Simulation summary

When GaCl$_{3}$ (gallium chloride) (C2/m) is calculated with r2SCAN+rVV10, the enthalpy of formation is -1.4 eV per atom. As measured, GaCl3 (C2/m) has a formation enthalpy of -525 kJ/mol (298 K, thermochemical tables).

We ran DFT (r2SCAN) on Rb2KCdH5 (I4/mcm) and found that its enthalpy of formation is -0.2 eV per atom.

We ran r2SCAN+rVV10 on C$_{16}$H$_{20}$ClNO$_{2}$ (P$\bar{1}$) and found that its enthalpy of formation is -0.2 eV per atom.

We ran r2SCAN+U on Ba$_{5}$Gd$_{8}$Co$_{4}$O$_{21}$ (barium gadolinium cobalt oxide) (I4/m) and found that its enthalpy of formation is -3.1 eV per atom.

We ran r2SCAN+rVV10 on CsNaNpBr$_{6}$ (cesium sodium neptunium bromide) (P$\bar{3}$1c) and found that its enthalpy of formation is -1.8 eV per atom.

When Y$_{4}$In$_{2}$CN (P$\bar{3}$m1) is calculated with DFT (r2SCAN), the enthalpy of formation is -0.9 eV per atom.

When the V-Pd-Bi compound V$_{2}$Pd$_{9}$Bi (P4/mmm) is calculated with DFT (r2SCAN), the enthalpy of formation is -0.3 eV per atom.

We ran r2SCAN+U+rVV10 on Rb$_{3}$Mn$_{2}$GeBr$_{9}$ (P$\bar{3}$m1) and found that its enthalpy of formation is -1.4 eV per atom.

We ran DFT (r2SCAN) on CaCo$_{2}$PtSi$_{2}$ (calcium cobalt platinum silicide) (Imma) and found that its enthalpy of formation is -0.7 eV per atom.

When Mo$_{2}$Be$_{3}$B$_{2}$ (molybdenum beryllium boride) (C2/m) is calculated with DFT (r2SCAN), the enthalpy of formation is -0.4 eV per atom.

When SrLa$_{3}$Ti$_{4}$O$_{12}$ (strontium lanthanum titanium oxide) (P1) is calculated with r2SCAN+U, the enthalpy of formation is -3.6 eV per atom.

When VPd6Hg (P4/mmm) is calculated with DFT (r2SCAN), the enthalpy of formation is -0.3 eV per atom.

When the Zr-Ti-Pd compound Zr$_{2}$TiPd$_{9}$ (P4/mmm) is calculated with DFT (r2SCAN), the enthalpy of formation is -0.8 eV per atom.

We ran DFT (r2SCAN) on the Ca-La-Pt-In compound CaLaPt$_{2}$In$_{4}$ (Amm2) and found that its enthalpy of formation is -0.9 eV per atom.

We ran DFT (r2SCAN) on Y2ScRh5Si2 (P4/mbm) and found that its enthalpy of formation is -1.1 eV per atom.

We ran DFT (r2SCAN) on V2Ni12P7 (P-6) and found that its enthalpy of formation is -0.6 eV per atom.